DFT results

[optB86b-vdW] SbVS4 (P63/mmc), on the lattice of SbVSe4: net moment = 0.2 μB per atom
[PBE+D3(BJ)] InAs (indium arsenide), at p = 3 GPa: volume = 27 Å³ per atom [measured: InAs (F-43m) at ambient pressure: volume = 27.79 Å³/atom (diffraction)]
[r²SCAN] Hf2NbTi5Si8 (Pmm2), biaxially strained by +2.4% in the (010) plane, cell otherwise fixed: mean distance to the nearest neighbour = 2.626 Å, shortest distance from Nb to its first shell of neighbours = 2.681 Å, longest distance from Nb to its first shell of neighbours = 2.944 Å
[LDA] GeSi2N4 (Pm): calculated smallest direct gap = 3.839 eV
[Stillinger-Weber (force field)] Hg3S2Se (R3): shear modulus (Hill average) = 22.24 GPa, Young's modulus (Hill average) = 59.62 GPa, elastic constant C11 = 93.76 GPa, elastic constant C12 = 49.00 GPa, elastic constant C13 = 44.29 GPa, elastic constant C33 = 98.13 GPa
[PET-OMat-S (machine-learned potential)] CaMgFe4O8 (R3m): volume = 12 Å³ per atom
[GGA-PBEsol] alpha-Si3N4 (P31c), -1% uniaxial strain along [11-20]: lattice constant a = 7.772 Å, lattice constant c = 5.647 Å, density = 3.175 g/cm³, mean distance to the nearest neighbour = 1.729 Å, shortest distance from N to its first shell of neighbours = 1.723 Å, longest distance from N to its first shell of neighbours = 1.753 Å [measured: unstrained Si3N4 (hexagonal, P31c): a = 7.748, c = 5.618 Å (298 K, hexagonal form with the longer c axis); unstrained Si3N4 (α, P31c): density = 3.19 g/cm³ (powder, X-ray density, X-ray diffraction)]
[GGA-PBE] GaAl2Sb3 (I-4m2), [001] axis strained uniaxially by +0.5%: mean electron mass = 0.07 electron masses
[LDA] IrAg (R-3m): density of states within about 0.2 eV of the Fermi level = 1.255 states/eV per atom, mean Fermi velocity = 3.502 10⁵ m/s, largest spin moment on one atom = 0.000 μB
[r2SCAN+rVV10] fluorite-type tin dioxide: volume = 11 Å³ per atom [measured: SnO2 (P42/mnm): volume = 11.91 Å³/atom (diffraction)]
[GFN1-xTB (tight binding)] Ga7AlP8 (P-4m2), (001) biaxial strain, ε = -1.2%: energy relative to the unstrained cell = 2.163 meV/atom, mean in-plane stress, positive in tension = -1.312 GPa
[PET-OMat-S (machine-learned potential)] CePd2Ga2 (P4/nmm), +1.5% biaxial strain in the (110) plane: energy relative to the unstrained cell = 0.710 meV/atom, mean in-plane stress, positive in tension = 0.474 GPa